First-principles data

| Formula | Symmetry | Case | Theory | Remark | Result | experiment |
|---|---|---|---|---|---|---|
| Ba3Ag4Sn4 | Immm | - | r²SCAN | - | volume 30.1 A^3/atom | - |
| SmFe2Al | Pmma | - | r²SCAN | 4f moments left out; the magnetic order is undecided | magnetic moment per atom 1.04 μB per atom | - |
| Rb3GdBr6 | C2/c | - | r²SCAN | the magnetic order is undecided | largest site-resolved magnetic moment 6.97 μB; Js 0.21 T; magnetic energy difference ΔE = E_other − EFM (lowest-energy other order) 0.0 meV per magnetic atom | - |
| Al2Ge2O7 | C2/c | - | derived from HSE06, and from the study of self-trapping (r²SCAN, with the carrier's self-interaction removed), with any spin-orbit correction | - | theoretical band gap (including any spin-orbit correction) minus the self-trapped electron level depth 3.37 eV | - |
| Zr2Ni3Si4 | Cmce | - | GGA-PBEsol | - | compression modulus 187 GPa | - |
| AuRuTe4 | P2/m | (100) face | r²SCAN | - | work function φ 5.10 eV | - |
| BiInTe3 | P21/m | (101) face | r²SCAN+rVV10 | - | E_vac − E_VBM 5.02 eV | - |
| Al8Ge | I4/mmm | - | r²SCAN | - | compression modulus 88 GPa | - |
| Mg2IrGa | P63/mmc | - | r²SCAN | - | heat of formation -0.51 eV per atom | - |
| RhAu8 | I4/mmm | - | r²SCAN+rVV10 | - | density 18.44 g/cm3; energy above the convex hull of competing phases 56 meV/atom; cohesion energy 3.98 eV per atom; density of states at the Fermi energy 0.50 per eV per atom | - |
| Hf2TiN3 | I4/mmm | (001) face | GGA-PBEsol | - | E_surf 1.32 J m⁻² | - |
| TiTa24W7 | Fmmm | - | r²SCAN | the magnetic order is undecided | largest site-resolved magnetic moment 0.36 μB; Js 0.00 T; abs(P(EF)) 0.00 %; magnetic energy difference ΔE = E_other − EFM (lowest-energy other order) -2 meV per magnetic atom | - |
| Hg7Cd24RhTe32 | P-43m | - | r²SCAN+rVV10 | - | largest site-resolved magnetic moment 1.49 μB; Js 0.00 T; magnetic energy difference ΔE = E_other − EFM (lowest-energy other order) -14 meV per magnetic atom | - |
| monazite TbPO4 | - | - | r²SCAN | - | heat of formation -3.29 eV per atom | TbPO4 (I41/amd): formation enthalpy = -3.401 eV/atom (powder, 298.15 K, oxide-melt solution calorimetry) |
| CuMg2AlSe4 | Pmn21 | - | HSE | - | theoretical VBM–CBM gap 2.79 eV | - |
| Ir3Ge4 | C2/m | (11-1) face | r²SCAN | - | H2O adsorption energy ΔE_ads in the molecular state from r2SCAN -0.43 eV | - |
| KTlCO3 | C2/c | - | HSE | - | theoretical VBM–CBM gap 4.50 eV | - |
| chalcopyrite AgAlSe2 | I-42d | (102) surface | r²SCAN+rVV10 | - | E_surf 0.59 J m⁻² | - |
| Sc6CoRu5 | Immm | (001) face | r²SCAN | - | E_surf 1.94 J m⁻² | - |
| Bi2Te2O7 | C2/m | - | HSE | - | theoretical smallest direct gap 4.15 eV; theoretical Eg^SOC 3.43 eV; density 6.73 g/cm3; energy above the convex hull of competing phases 34 meV/atom | - |
| Ag2HgSnS4 | I-42m | (001) face | r²SCAN | - | E_surf 0.27 J m⁻² | - |
| Cr4Re | I4/m | (120) face | r²SCAN | - | E_surf 2.67 J m⁻² | - |
| Ta3V7Si6 | P-62m | - | GGA-PBEsol | - | volume 13.7 A^3/atom | - |
| ZnSnSbAs | Cc | - | r²SCAN+rVV10 | - | density 5.67 g/cm3; energy above the convex hull of competing phases 12 meV/atom; cohesion energy 2.91 eV per atom | - |
| SrCu | P63/mmc | - | rev-vdW-DF2 | - | heat of formation -0.13 eV per atom | - |
| post-perovskite MgGeO3 | - | interstitial Cu atom | r²SCAN, against HSE06's band edges | - | donor ionization energy ΔED from the conduction band edge 0.61 eV; energy separation between the deepest defect level and the nearest band edge 1.30 eV; acceptor ionisation energy (EA − EV) 4.67 eV | - |
| ZnHfO3 | R-3c | (01-12) surface | r²SCAN | - | E_vac − E_CBM (semilocal DFT) 2.25 eV; semilocal ionization energy 6.37 eV | - |
| HgFe2O4 | Fd-3m | (110) surface | r²SCAN+U+rVV10 | - | E_surf 1.38 J m⁻² | - |
| Ca16N8BrF7 | P-1 | - | HSE | - | theoretical VBM–CBM gap 3.06 eV | - |
| AgZn2AlTe4 | I-42m | - | r²SCAN+rVV10 | - | theoretical VBM–CBM gap 1.60 eV | - |
| Zr2SnO5 | Pmmn | - | r²SCAN | - | density 5.91 g/cm3; energy above the convex hull of competing phases 209 meV/atom; cohesion energy 6.55 eV per atom | - |
| NdMgGa | P-62m | - | r²SCAN | - | G 44 GPa; modulus of elasticity 106 GPa | - |